Simulation summary

Compound & Space group & Case & Theory & Remark & Result & experimental value \\
\hline
Zr2GeSiO8 & C2, monoclinic & - & MACE-MPA-0 (machine-learned potential) & - & volume 24.8 Å3/atom & - \\
Hf5C2N3 & I4/mmm, tetragonal & -1.2% uniaxial strain along [001] & GGA-PBEsol & - & volume 11.6 Å3/atom & - \\
InAu7O4 & C2/m, monoclinic & +1% biaxial strain in the (100) plane & TPSS & doubtful & harmonic average of the effective mass of holes over crystal directions 1.267 mₑ & - \\
Co7Cu3 & Amm2 & -2% uniaxial strain along [010] & GGA-PBEsol & - & cell length a 4.024 Å; lattice constant b 2.405 Å; cell length c 21.81 Å; density 9.487 g/cc; average nearest-neighbor distance 2.405 Å; minimum first-shell distance around Co 2.405 Å & - \\
ReO3-type tungsten trioxide & - & - & GGA-PBE & - & volume 14.1 Å3/atom & WO3 (P21/c): volume = 13.22 Å³/atom (diffraction) \\
WCr3O8 & Pm, monoclinic & - & r²SCAN & - & near-Fermi-level density of states (DOS, window half-width ≈ 0.4 eV) 0.278 states/eV per atom; spin polarization near the Fermi level 75.12 %; maximum atom-resolved spin moment 2.236 Bohr magnetons & - \\
BaSrZr2O6 & P4/mmm & at 8 GPa & PBE0@PBE & - & calculated minimum direct energy gap 6.149 eV & - \\
SMoO6 & P4212 & - & CHGNet 0.3.0 (machine-learned potential) & - & volume 14.9 Å3/atom & SMoO6 (C2/c): volume = 14.02 Å³/atom (diffraction) \\
Al3BN4 & P-43m & +3.6% biaxial strain in the (001) plane, other dimensions held & GGA-PBEsol & - & minimum optical phonon frequency ω_min at the Γ point (imaginary modes negative) 323.6 cm-1; average electronic part of the relative permittivity 5.042; zero-frequency electronic refractive index (directional average) 2.245; signed birefringence (nε − nω) 0.000 & - \\
CoNi4Si10 & Immm & -3% biaxial strain in the (100) plane & GFN1-xTB (tight binding) & - & E(ε) − E(0) 11.65 meV atom⁻¹; average in-plane stress (σxx + σyy)/2 (tensile > 0) -4.103 GPa & - \\
Pb2SnTiO6 & Fm-3m, cubic & -2.25% biaxial strain in the (001) plane & PBEsol+U & - & harmonic average of the effective mass of holes over crystal directions 0.466 mₑ; E(ε) − E(0) 14.11 meV atom⁻¹; average in-plane stress (σxx + σyy)/2 (tensile > 0) -8.230 GPa & - \\
Al4HfTiO10 & Amm2, orthorhombic & +1.2% biaxial strain in the (001) plane & LAK & - & harmonic average of the effective mass of holes over crystal directions 1.128 mₑ & - \\
GaAlO3 & - & sheet & HSEsol & - & calculated band gap Eg 3.07 eV & - \\
HfTiSi2O8 & I-4m2, tetragonal & +2.4% biaxial strain in the (001) plane, other dimensions held & GGA-PBE & - & calculated minimum direct energy gap 2.369 eV & - \\
Al12Sb3PAs8 & Cm, monoclinic & +0.5% biaxial strain in the (001) plane & GGA-PBE & - & calculated minimum direct energy gap 1.342 eV & - \\
GaAlS3 & Cm, monoclinic & - & SevenNet-0+D3(BJ) (machine-learned potential) & - & minimum optical phonon frequency ω_min at the Γ point (imaginary modes negative) 72.96 cm-1 & - \\
TaWN2 & Pmm2, orthorhombic & -0.5% biaxial strain in the (010) plane & GGA-PBEsol & - & near-Fermi-level density of states (DOS, window half-width ≈ 0.2 eV) 0.384 states/eV per atom; average electron speed at the Fermi level 5.164 10⁵ m/s; E(ε) − E(0) 1.404 meV atom⁻¹; average in-plane stress (σxx + σyy)/2 (tensile > 0) -4.266 GPa & - \\
BiSbS3 & R3m, rhombohedral & -3% uniaxial strain along [1-100] & MACE-MPA-0+D3(BJ) (machine-learned potential) & - & E(ε) − E(0) 3.391 meV atom⁻¹; applied uniaxial stress (σ > 0 for tension) -1.416 GPa & - \\
InGaAlP3 & P3m1, trigonal & -2.25% uniaxial strain along [1-100] & GGA-PBE & - & volume 22.4 Å3/atom & - \\
W3MoO12 & Cm, monoclinic & at 10 GPa & HSE06@PBE & - & calculated minimum direct energy gap 2.701 eV & - \\
LiAgB2Si2 & P-3m1 & at 6 GPa & MACE-MPA-0 (machine-learned potential) & - & volume 12.3 Å3/atom & - \\
LiCr3Zn2O8 & R-3m, rhombohedral & - & r²SCAN & - & magnetic moment per atom 0.50 μ_B/atom & - \\
ZrNbF6 & Fm-3m & -1% biaxial strain in the (111) plane & PW91 & - & near-Fermi-level density of states (DOS, window half-width ≈ 0.2 eV) 1.059 states/eV per atom; E(ε) − E(0) 0.074 meV atom⁻¹; average in-plane stress (σxx + σyy)/2 (tensile > 0) -0.202 GPa & - \\
ScIn2GaN4 & Cm, monoclinic & - & GGA-PBE & - & minimum optical phonon frequency ω_min at the Γ point (imaginary modes negative) 91.31 cm-1 & - \\